Computed values

Mn2O6SbV in Pnma by r²SCAN+U -> mean atomic volume 14 Å^3/atom
ZnSc3N2 in P63/mmc by r2SCAN -> mean atomic volume 14 Å^3/atom
CrCu2Te3 in C2/m by r2SCAN -> mean atomic volume 24 Å^3/atom
Bi2O5V in C2/c by r²SCAN+U -> mean atomic volume 15 Å^3/atom
AgGa5S8 in P-42m by HSE06 -> mean atomic volume 22 Å^3/atom
CaLiSb in Pnma by r2SCAN -> mean atomic volume 25 Å^3/atom
ClKO2 in Cmcm by r2SCAN -> mean atomic volume 18 Å^3/atom [observed: volume 18.07 Å³/atom (293 K, diffraction)]
Fe29InO40 in I-4 by r²SCAN+U -> mean atomic volume 11 Å^3/atom
mullite-type Mn2O5Y by r²SCAN+U -> mean atomic volume 11 Å^3/atom
Fe4HfTa in P-3m1 by r2SCAN -> mean atomic volume 14 Å^3/atom
Hf3NZr in Pm by r2SCAN -> mean atomic volume 19 Å^3/atom
AuO4P in C2/c by r2SCAN -> mean atomic volume 14 Å^3/atom
Hf2NSc in Cmmm by r2SCAN -> mean atomic volume 18 Å^3/atom
CuGaS4Zn2 in I-42m by r²SCAN+rVV10 -> mean atomic volume 19 Å^3/atom [observed: volume 19.03 Å³/atom (299 K, diffraction)]
MgN6Ti5 in C2/m by r2SCAN -> mean atomic volume 9 Å^3/atom
NaPb2Rh in Cmcm by r2SCAN -> mean atomic volume 24 Å^3/atom